At the DFT (PBE) level, CsAuSe in Cmcm (+2.4% uniaxial strain along [100]) shows a cell volume per atom of 40.3 Å3/atom. Experiment gives unstrained CsAuSe (Cmcm) a volume of 35.34 Å³/atom (diffraction).

At the DFT (PBEsol) level, MgCdS2 in R3m (-1% biaxial strain in the (0001) plane) shows an average electron effective mass of 0.19 m_e.

At the bond-order (force field) level, Cd4SeTe3 in P3m1 (+2% biaxial strain in the (0001) plane, other dimensions held) (remark: without LO-TO splitting) shows a maximum zone-center phonon frequency (no LO-TO splitting) of 199 cm^-1.

According to DFT (PBEsol), RuFe2Ni in P4/mmm (+2% uniaxial strain along [001]) has a lattice constant a of 2.960 Å, a cell parameter along the c axis of 5.301 Å, a theoretical density of 9.709 g/cm^3, a mean nearest-neighbour (NN) spacing of 2.453 Å, a shortest Ru nearest-neighbour distance of 2.528 Å and a maximum distance from Ru to its first-shell neighbors of 2.650 Å.

At the r2SCAN meta-GGA level, GaAl2As3 in P3m1 (+2% biaxial strain in the (11-20) plane, other dimensions held) shows a calculated E_g of 1.24 eV.

At the LDA (VWN) level, WMoS4 in P-6m2 shows an average electron effective mass of 0.53 m_e.

According to DFT (PBEsol), Zr2CN in R-3m (-0.75% biaxial strain in the (0001) plane) has a calculated E_g of 0.00 eV.

According to MACE-MPA-0 (machine-learned potential), Sr2HfZrO6 in Pmm2 (remark: without LO-TO splitting) has a maximum zone-center phonon frequency (no LO-TO splitting) of 780 cm^-1.